Calculated properties

formula & space group & system & method & remark & result & experiment \\
\hline
LaNaO₆Zr₂ & P4/mmm & - & r2SCAN & - & cell parameter a 4.088 angstrom; lattice parameter c 8.338 angstrom; density ρ 5.247 g cm⁻³; ⟨d_NN⟩ 2.216 angstrom & - \\
AlAsIn₃P₂Sb & Ima2 & biaxially strained by +1% in the (001) plane & HSE06 & - & cell parameter a 8.551 angstrom; lattice constant b 8.602 angstrom; lattice parameter c 11.89 angstrom; density ρ 4.785 g cm⁻³; ⟨d_NN⟩ 2.552 angstrom; distance from aluminum to the closest atom in its first coordination shell 2.450 angstrom & - \\
Cr₃Mo₃Si₂ & R3̄ & - & r2SCAN & - & cell parameter a 6.660 angstrom; lattice parameter c 16.24 angstrom; density ρ 7.987 g cm⁻³; ⟨d_NN⟩ 2.364 angstrom; distance from chromium to the closest atom in its first coordination shell 2.222 angstrom; maximum first-shell bond length around chromium 2.371 angstrom & - \\
Ge₄Si₅Sn & Imm2 & at 6 gigapascals & HSE06 & - & cell parameter a 3.896 angstrom; lattice constant b 3.901 angstrom; lattice parameter c 27.64 angstrom; density ρ 4.345 g cm⁻³; ⟨d_NN⟩ 2.369 angstrom; distance from germanium to the closest atom in its first coordination shell 2.362 angstrom & - \\
W5Si3 & I4/mcm & at 6 GPa & r2SCAN & - & cell parameter a 9.564 angstrom; lattice parameter c 4.896 angstrom; density ρ 14.88 g cm⁻³; ⟨d_NN⟩ 2.493 angstrom; distance from tungsten to the closest atom in its first coordination shell 2.448 angstrom; maximum first-shell bond length around tungsten 3.192 angstrom & W5Si3 (I4/mcm) at ambient pressure: density = 14.4 g/cm³ (298 K); W5Si3 (tetragonal, I4/mcm) at ambient pressure: a = 9.64 Å \\
CaLa3Se4 & Cmmm & - & PBEsol & - & cell parameter a 8.485 angstrom; lattice constant b 11.96 angstrom; lattice parameter c 4.220 angstrom; density ρ 5.991 g cm⁻³; ⟨d_NN⟩ 2.963 angstrom & - \\
CPbV₃ & Cmcm & at 16 gigapascals & r2SCAN & - & cell parameter a 3.044 angstrom; lattice constant b 10.94 angstrom; lattice parameter c 7.829 angstrom; density ρ 9.478 g cm⁻³; ⟨d_NN⟩ 2.130 angstrom; distance from carbon to the closest atom in its first coordination shell 1.974 angstrom & - \\
C₂HfTi₂ & P3m1 & at 5 gigapascals & r2SCAN & - & cell parameter a 3.118 angstrom; lattice parameter c 15.34 angstrom; density ρ 7.670 g cm⁻³; ⟨d_NN⟩ 2.127 angstrom; distance from hafnium to the closest atom in its first coordination shell 2.168 angstrom; maximum first-shell bond length around hafnium 2.298 angstrom & - \\
Si3GeSn2 & P3m1 & -1% biaxial strain in the (0001) plane & r2SCAN & - & cell parameter a 4.060 angstrom; lattice parameter c 20.70 angstrom; density ρ 4.432 g cm⁻³; ⟨d_NN⟩ 2.458 angstrom; distance from tin to the closest atom in its first coordination shell 2.533 angstrom; maximum first-shell bond length around tin 2.825 angstrom & - \\
GaRhZn₂ & P2₁/m & biaxially strained by +1% in the (001) plane & r2SCAN & - & cell parameter a 5.249 angstrom; lattice constant b 4.175 angstrom; lattice parameter c 5.276 angstrom; density ρ 8.862 g cm⁻³; ⟨d_NN⟩ 2.508 angstrom; distance from zinc to the closest atom in its first coordination shell 2.436 angstrom & - \\
Fe₅Si₇ & I4mm & - & PBEsol & - & cell parameter a 7.367 angstrom; lattice parameter c 5.464 angstrom; density ρ 5.328 g cm⁻³; ⟨d_NN⟩ 2.277 angstrom; distance from iron to the closest atom in its first coordination shell 2.172 angstrom; maximum first-shell bond length around iron 2.515 angstrom & - \\
BaSn₂SrZn₂ & P3̄m1 & - & r2SCAN & - & cell parameter a 4.654 angstrom; lattice parameter c 9.565 angstrom; density ρ 5.489 g cm⁻³; ⟨d_NN⟩ 2.985 angstrom; distance from zinc to the closest atom in its first coordination shell 2.688 angstrom; maximum first-shell bond length around zinc 2.688 angstrom & - \\
AgAu₈ & I4/mmm & uniaxial strain ∥ [110]: +0.5% & r2SCAN & doubtful: the k-mesh, or the interpolation on it, may be too coarse & cell parameter a 10.50 angstrom; lattice parameter c 2.890 angstrom; ⟨d_NN⟩ 2.853 angstrom; distance from gold to the closest atom in its first coordination shell 2.850 angstrom; maximum first-shell bond length around gold 2.895 angstrom; average lateral strain -0.146 % & - \\
Pb₂Ta & Fddd & - & r2SCAN & - & cell parameter a 5.861 angstrom; lattice constant b 9.989 angstrom; lattice parameter c 19.87 angstrom; density ρ 13.60 g cm⁻³; ⟨d_NN⟩ 2.949 angstrom; distance from lead to the closest atom in its first coordination shell 2.948 angstrom & - \\
BaCaSe₃Zn & P2₁/m & - & r2SCAN & - & cell parameter a 4.247 angstrom; lattice constant b 11.05 angstrom; lattice parameter c 7.386 angstrom; density ρ 4.798 g cm⁻³; ⟨d_NN⟩ 2.686 angstrom & - \\
y-O₇Si₂Y₂ & - & biaxially strained by +2% in the (001) plane & r2SCAN & - & cell parameter a 5.143 angstrom; lattice constant b 8.235 angstrom; lattice parameter c 7.240 angstrom; density ρ 3.957 g cm⁻³; ⟨d_NN⟩ 1.729 angstrom; distance from oxygen to the closest atom in its first coordination shell 1.613 angstrom & O7Si2Y2 (P21/m): a = 5.036, b = 8.065, c = 7.327 Å (single crystal, single-crystal X-ray diffraction, on the paper's own axes); unstrained O7Si2Y2 (phase not stated): density = 4.06 g/cm³ \\